Computed values

We ran r2SCAN+rVV10 on HfSn$_2$O$_4$ in P4$_2$/mbc and found that its V/N is 16.9 Å3/atom. When Hf$_4$CO in R$\bar{3}$m is calculated with r2SCAN+rVV10, the V/N is 15.7 Å3/atom. We ran DFT-HSE06 on SrFeSbO5 in C2/c and found that its V/N is 13.8 Å3/atom. We ran DFT-r2SCAN on alpha-CuInSe$_2$ and found that its V/N is 24.6 Å3/atom. In experiments on it, the volume is 24.24 Å³/atom (diffraction). We ran DFT-r2SCAN on SrNi$_2$Ir$_3$ in P6/mmm and found that its V/N is 16.2 Å3/atom. We ran DFT-r2SCAN on FeGaGe in Fddd and found that its V/N is 14.6 Å3/atom. We ran DFT-r2SCAN on LiLuTeS in R3m and found that its V/N is 23.4 Å3/atom. We ran DFT-r2SCAN on Pd$_7$BiAs$_2$ in I4/mmm and found that its V/N is 17.0 Å3/atom. When Th$_3$Bi$_2$As in P$\bar{3}$m1 is calculated with r2SCAN+rVV10, the V/N is 31.3 Å3/atom. When Sb4Te3Se3 in Pmc21 is calculated with HSE06+D3, the V/N is 28.6 Å3/atom. When kesterite Cu$_2$BeSnSe$_4$ is calculated with DFT-r2SCAN, the V/N is 21.5 Å3/atom. When tetragonal Sr$_8$Fe$_8$O$_{23}$ is calculated with r2SCAN+U, the V/N is 11.8 Å3/atom. Experimentally, it has a volume of 11.79 Å³/atom (diffraction). When FeNi6Ge in Fm-3m is calculated with DFT-r2SCAN, the V/N is 11.0 Å3/atom. We ran DFT-r2SCAN on Fe$_4$Zn$_5$ in I4/mmm and found that its V/N is 12.8 Å3/atom. When Fe$_4$CoGa in P4/mmm is calculated with DFT-r2SCAN, the V/N is 11.9 Å3/atom. When Sc$_2$GeTe$_4$ in C2/m is calculated with DFT-r2SCAN, the V/N is 30.0 Å3/atom. We ran DFT-r2SCAN on Nb$_5$W$_3$ in R$\bar{3}$m and found that its V/N is 17.1 Å3/atom. When hexagonal Mn$_3$Sn is calculated with DFT-r2SCAN, the V/N is 16.5 Å3/atom. When it is measured, the volume is 15.77 Å³/atom (diffraction). When Pt3Cd2In2 in R-3m is calculated with DFT-r2SCAN, the V/N is 19.2 Å3/atom. We ran r2SCAN+rVV10 on Er$_4$Sb$_3$ in I$\bar{4}$3d and found that its V/N is 26.5 Å3/atom. When La$_2$Dy$_3$Pt$_4$ in P2$_1$/c is calculated with DFT-r2SCAN, the V/N is 24.3 Å3/atom. We ran DFT-r2SCAN on Ba$_3$MgSn$_3$ in C2/m and found that its V/N is 36.8 Å3/atom. We ran DFT-r2SCAN on Sc$_4$GeTe$_4$ in C2/m and found that its V/N is 27.0 Å3/atom. When TaTe3 in Cmcm is calculated with rev-vdW-DF2, the V/N is 26.6 Å3/atom. We ran optB86b-vdW on Dy in P6$_3$/mmc and found that its V/N is 30.1 Å3/atom. We ran DFT-r2SCAN on brunogeierite (Fe$_2$GeO$_4$) and found that its V/N is 10.5 Å3/atom. As measured, it has a volume of 10.63 Å³/atom (diffraction). We ran DFT-r2SCAN on Sc$_8$C$_3$N in R$\bar{3}$m and found that its V/N is 17.2 Å3/atom. We ran DFT-r2SCAN on CaY$_4$Ge$_3$O$_{13}$ in P6$_3$ and found that its V/N is 13.0 Å3/atom. When Ca$_4$Al$_2$Si$_2$O$_{11}$ in R$\bar{3}$c is calculated with DFT-r2SCAN, the V/N is 10.8 Å3/atom. When SrRhGe$_2$ in Cmcm is calculated with DFT-r2SCAN, the V/N is 21.1 Å3/atom. When SrGeTeO$_6$ in P312 is calculated with DFT-HSE06, the V/N is 13.5 Å3/atom. Measurements on SrGeTeO6 (P312) find a volume of 13.34 Å³/atom (diffraction). We ran HSEsol on Zn$_2$GeS$_4$ in I$\bar{4}$2m and found that its V/N is 20.8 Å3/atom.